Task: estimate the DFT (r2SCAN) result for Ni2MgNd2 in P4/mbm, No. 127.
Answer: crystal density 6.59 g/cc, decomposition energy (negative if stable) 13 meV atom⁻¹ and DOS(EF) 0.69 per eV per atom

Task: estimate the r²SCAN+rVV10 result for chalcopyrite silver indium telluride.
Answer: crystal density 5.92 g/cc, decomposition energy (negative if stable) -23 meV atom⁻¹ and cohesive energy of the solid 3.01 eV per atom
As measured, it has a density of 6.12 g/cm³ (chalcopyrite, X-ray) and a cohesive energy of 2.68 eV per atom (mass spectrometry).

Q: What does r²SCAN, harmonic give for cubic scandia?
A: The r²SCAN maximum phonon frequency ω_max is 718 cm^-1, the min. cell-doubling phonon freq. (r2SCAN, imaginary as negative) is 104 cm^-1, the edge wavenumber ratio ν_high/ν_low for the first gap in the r2SCAN lattice vibration spectrum (1 in the absence of a gap) is 1.05 and the r2SCAN harmonic volumetric specific heat at 298 K is 2.622 MJ/(m³·K).

Task: estimate the DFT (r2SCAN) result for a (100) slab of In3Cd3Sc2 in Pmmm, No. 47.
Answer: specific surface energy 1.06 J/m²

Q: What does r²SCAN with the gap of HSE06, with independent particles give for K2La2O7B2 in P21/c, No. 14?
A: The largest principal value of the long-wavelength refractive index n∞ is 1.78 and the Wemple–DiDomenico oscillator energy is 11.2 eV.

Task: estimate the DFT (r2SCAN) result for CdCu2SiSe4 in I-42m, No. 121.
Answer: cell volume per atom 22.4 Å³/atom

Task: estimate the G₀W₀@r²SCAN result for potassium tetratitanate in C2/m, No. 12.
Answer: n-type Fermi surface complexity factor Nv*K* from G0W0 3, G₀W₀ conduction-band effective mass in the light-mass direction 1.00 m0, assured n-type complexity factor calculated with G0W0 2.6 and assured G0W0 electron DOS effective mass 4.95 m0

Task: estimate the r²SCAN+rVV10 result for AgSn2Se3 in C2/m.
Answer: cell volume per atom 24.0 Å³/atom

Q: What does DFT (r2SCAN) give for Zr2HfC2 in C2/m, No. 12?
A: The ω_log (r2SCAN) is 31.4 meV and the electron–phonon coupling constant times mean square phonon energy in r2SCAN is 535 meV².

Task: estimate the DFT (r2SCAN) result for pyrochlore gadolinium ruthenate.
Answer: G 92 GPa and E 240 GPa

Q: What does r²SCAN, from the Fermi surface give for B1 vanadium carbide?
A: The average plasma frequency is 6.31 eV.

Q: What does r²SCAN+rVV10 give for defect chalcopyrite Al2HgTe4?
A: The G is 18 GPa and the E is 47 GPa.

Q: What does DFT (r2SCAN) give for lead tetragermanate in C2, No. 5?
A: The total magnetic moment per atom is 0.00 μB/atom.

Q: What does r²SCAN+rVV10 give for Sc5KSe8 in C2/m, No. 12?
A: The crystal density is 4.22 g/cc, the decomposition energy (negative if stable) is 5 meV atom⁻¹ and the cohesive energy of the solid is 5.06 eV per atom.

Task: estimate the r²SCAN+rVV10 result for B4 magnesium selenide.
Answer: ΔEf -1.46 eV per atom
As measured, MgSe (phase not stated) has a formation enthalpy of -65.2 kcal/mol (298 K).

Task: estimate the DFT (r2SCAN) result for the (10-10) surface of Ti6Al2C in P-3m1.
Answer: specific surface energy 1.93 J/m²

Task: estimate the hybrid DFT (HSE06) result for ordered Mg0.25Zn0.75Se in I-42m, No. 121.
Answer: Δn at 248 nm (HSE06 bands) 0.010 and n(248 nm, HSE06) 2.97

Task: estimate the r²SCAN+U result for Pb2CuP2O8 in P-1, No. 2.
Answer: crystal density 5.76 g/cc and decomposition energy (negative if stable) 4 meV atom⁻¹

Q: What does r²SCAN+rVV10 give for InSr3Li in Cmcm, No. 63?
A: The crystal density is 3.34 g/cc, the decomposition energy (negative if stable) is 21 meV atom⁻¹, the cohesive energy of the solid is 2.27 eV per atom and the DOS(EF) is 0.75 per eV per atom.

Q: What does Boltzmann equation in r²SCAN give for GaCdON in Pca21, No. 29?
A: The off-diagonal share of the lattice thermal conductivity at room temperature from r2SCAN Boltzmann transport is 1.17 %, the r2SCAN Boltzmann-transport lattice thermal conductivity anisotropy (highest/lowest direction) at room temperature is 1.38, the lowest directional κL at room temperature (r2SCAN, phonon BTE) is 12.17 W m⁻¹ K⁻¹, the mean relative phonon linewidth at room temperature (BTE, r2SCAN) is 0.95 %, the Tr(κL)/3 at room temperature from DFT (r2SCAN) and the Boltzmann transport equation is 14.00 W m⁻¹ K⁻¹ and the direction-averaged κL (r2SCAN, 300 K, 20 nm grains) is 4.05 W m⁻¹ K⁻¹.

Q: What does DFT (r2SCAN) give for Cd4ZnS5 in I-4?
A: The cell volume per atom is 24.1 Å³/atom.

Task: estimate the DFT (r2SCAN) result for raspite (PWO) in P21/c, No. 14.
Answer: r2SCAN high-frequency relative permittivity 4.83
In the lab, PbWO4 (I41/a) shows an electronic permittivity of 4.3 (single crystal, in the basal plane, 293 K, infrared reflectivity oscillator fit).

Q: What does DFT (r2SCAN) give for Ag2SrLi in P63/mmc, No. 194?
A: The charge-current spin polarization Pj (majority spin positive) is 0.00 %, the minimum plasma frequency over all directions is 4.80 eV, the max. eigenvalue of the ωp tensor is 4.83 eV, the electron mean free path–resistivity product λρ_0 is 16.9 10⁻¹⁶ Ω m², the ρ0λ along the optimal transport axis is 16.8 10⁻¹⁶ Ω m² and the product of bulk resistivity and mean free path along the least favourable axis is 16.9 10⁻¹⁶ Ω m².

Task: estimate the DFT (r2SCAN) result for GaAuBa in P213, No. 198.
Answer: bulk elastic modulus 52 GPa

Q: What does DFT (r2SCAN) give for Mo5Ta7 in Cmmm, No. 65?
A: The ΔEf is -0.12 eV per atom.

Task: estimate the r²SCANh result for Ta2AlO6 in Cmmm, No. 65 (remark: without LO-TO splitting).
Answer: highest phonon wavenumber at q = 0 (without LO–TO splitting) 873 cm^-1

Task: estimate the DFT (r2SCAN) result for MnFe3Ga2 in C2/c.
Answer: total magnetic moment per atom 1.66 μB/atom

Q: What does DFT (r2SCAN) give for CrB-type SrGe in Cmcm?
A: The cell volume per atom is 28.8 Å³/atom.
As measured, it has a volume of 28.46 Å³/atom (diffraction).

Task: estimate the r²SCAN+rVV10 result for Sb4O5Cl2 in P21/c, No. 14.
Answer: crystal density 4.98 g/cc, decomposition energy (negative if stable) -5 meV atom⁻¹ and cohesive energy of the solid 3.95 eV per atom
Experiment gives Sb4O5Cl2 (P21/c) a density of 5 g/cm³.

Q: What does Boltzmann equation in r²SCAN+rVV10 give for Sr5Sn2P6 in Pbam?
A: The off-diagonal share of the lattice thermal conductivity at room temperature from r2SCAN Boltzmann transport is 5.45 %, the r2SCAN Boltzmann-transport lattice thermal conductivity anisotropy (highest/lowest direction) at room temperature is 2.01, the lowest directional κL at room temperature (r2SCAN, phonon BTE) is 2.31 W m⁻¹ K⁻¹, the mean relative phonon linewidth at room temperature (BTE, r2SCAN) is 1.48 % and the Tr(κL)/3 at room temperature from DFT (r2SCAN) and the Boltzmann transport equation is 3.10 W m⁻¹ K⁻¹.

Q: What does isotropic Eliashberg theory in PBEsol give for BaNa3Ge3 in P63/m, No. 176?
A: The isotropic Migdal–Eliashberg critical temperature is 0.0 K.

Task: estimate the Boltzmann equation in the hybrid HSE06 result for BaY2F8 in C2/m (temperature: 300).
Answer: orientationally averaged κph at room temperature from the BTE with HSE06 force constants 2.33 W m⁻¹ K⁻¹, min. principal κL (300 K, BTE, HSE06) 2.01 W m⁻¹ K⁻¹, ratio of maximum to minimum directional lattice thermal conductivity at room temperature from the Boltzmann transport equation with HSE06 1.40, mean frequency-normalised phonon linewidth at room temperature from HSE06 Boltzmann transport 4.00 % and wave-like tunneling fraction of κL at room temperature from the Boltzmann transport equation with HSE06 21.00 %
Experiment gives it a thermal conductivity of 3.5 W/(m K) (monoclinic, 300 K).